First-principles data

Compound  Space group  Case  Functional  Remark  Result  experiment
ZrHf₂C₃  I4/mmm, #139  same cell size and shape as Hf₂TiC₃  DFT (r2SCAN)  without LO-TO splitting  highest zone-center phonon 682 cm⁻¹  -
magnesium orthogermanate  P3̄m1, #164  uniaxially strained by +1.6% along [112̄0]  HSE06@PBE  -  calculated smallest direct gap 5.387 eV  Mg2GeO4 (spinel, Fd-3m): optical gap 5.1 eV (film, spectroscopic ellipsometry)
Sn₂InCuP₄  I4̄, #82  uniaxially strained by +1.2% along [001]  PET-MAD-S 1.6 (machine-learned potential)  -  energy relative to the unstrained cell 0.613 meV/atom; uniaxial stress, positive in tension 0.697 GPa  -
MoReO₆  P4mm, #99  same cell size and shape as WMoO₆  DFT (PBEsol)  -  density of states within about 0.2 eV of the Fermi level 0.196 states/eV per atom  -
Cu₃AsS₄  P4̄3m, #215  -  DFT (r2SCAN)  -  formation energy -0.03 eV per atom  Cu3AsS4 (enargite, Pmn21): formation enthalpy -179 kJ/mol (298.15 K)
Hf3Ti5N8  Pmmm  -  DFT (PBE)  -  formation energy -1.72 eV per atom  -
Sc₂RhLi  Fm3̄m, #225  -  MS2  doubtful: it includes the strain energy of another functional's geometry  formation energy -0.52 eV per atom  -
Pt₄ZrSc  F4̄3m, #216  -  DFT (PBE)  -  volume 17.7 Å³ per atom  -
Al₃B₅N₈  Pmm2, #25  -  r2SCAN+rVV10  -  calculated smallest direct gap 3.525 eV  -
NiCo₃Si₈  Pm3̄m, #221  uniaxially strained by +1.6% along [001]  DFT (PBEsol)  -  density of states within about 0.4 eV of the Fermi level 0.305 states/eV per atom  -
TiSi₂O₆  C222, #21  -1.5% biaxial strain parallel to (001)  DFT (PBEsol)  doubtful  electron effective mass 3.25 electron masses  -
PbHfBa₂O₆  P4/mmm, #123  -  DFT (PBE)  without LO-TO splitting  highest zone-center phonon 659 cm⁻¹  -
SnSi₂CGe₂  I4̄m2, #119  -1.6% biaxial strain parallel to (001)  DFT (r2SCAN)  -  mean in-plane stress, positive in tension -2.202 GPa  -
mu-phase Fe₆Ta₇  -  +1.6% biaxial strain parallel to (0001)  DFT (PBEsol)  -  density of states within about 0.4 eV of the Fermi level 1.126 states/eV per atom; spin polarisation near the Fermi level -14.32 %; largest spin moment on one atom 1.082 μB; energy relative to the unstrained cell 8.805 meV/atom; mean in-plane stress, positive in tension 5.837 GPa  -
Heusler Pd₂LiGe  -  -  MACE-MPA-0 (machine-learned potential)  -  volume 14.2 Å³ per atom  -
TaN  P-62m  +1% biaxial strain in the (0001) plane  DFT (PBEsol)  -  lattice constant a 5.236 Å; lattice constant c 2.884 Å; density 14.19 g/cm³; mean distance to the nearest neighbour 2.089 Å; shortest distance from N to its first shell of neighbours 2.052 Å; longest distance from N to its first shell of neighbours 2.164 Å  unstrained TaN (ε, hexagonal, P-62m): a = 5.191, c = 2.906 Å, density 13800 kg/m³
rock-salt rubidium chloride  Fm3̄m, #225  +1.5% biaxial strain parallel to (001)  DFT (PBEsol)  -  volume 35.9 Å³ per atom  unstrained RbCl (Fm-3m): volume 35.63 Å³/atom (diffraction)
PdCo₃Ge₄  Pm, #6  -  DFT (PBE)  -  density of states within about 0.2 eV of the Fermi level 0.522 states/eV per atom  -
dhcp cobalt  -  -  MS2  -  density of states within about 0.2 eV of the Fermi level 0.527 states/eV per atom; mean Fermi velocity 4.567 10⁵ m/s; spin polarisation near the Fermi level -43.59 %; largest spin moment on one atom 1.835 μB  Co (phase not stated): ordered moment 1.71 μB (for Co, spin moment, 3d plus 4s, neutron diffraction)
strontium zirconate  P4mm, #99  same cell size and shape as SrTiO₃  DFT (PBEsol)  -  lowest optical phonon at the zone centre (negative if imaginary) -130.1 cm⁻¹; mean electronic relative permittivity 4.664; long-wavelength refractive index (mean over directions) 2.160; birefringence (extraordinary less ordinary index) -0.021  -
magnesium silicon nitride  P3m1, #156  +1.5% biaxial strain parallel to (0001)  SevenNet-l3i5 (machine-learned potential)  -  volume 11.5 Å³ per atom  -
PbSn₂Si  Pmm2, #25  uniaxially strained by +2.25% along [010]  DFT (PBEsol)  -  lattice constant a 4.433 Å; lattice constant b 4.612 Å; lattice constant c 6.350 Å; density 6.047 g/cm³; mean distance to the nearest neighbour 2.711 Å; shortest distance from Pb to its first shell of neighbours 2.723 Å  -
molybdenum trioxide  -  2D sheet, under an in-plane biaxial strain of -2%  DFT (PBEsol)  -  ionization energy 8.37 eV  -
Nb₃TaAs₂P₂  Cm, #8  uniaxially strained by -1.6% along [010]  DFT (PBE)  -  lowest optical phonon at the zone centre (negative if imaginary) 125.8 cm⁻¹  -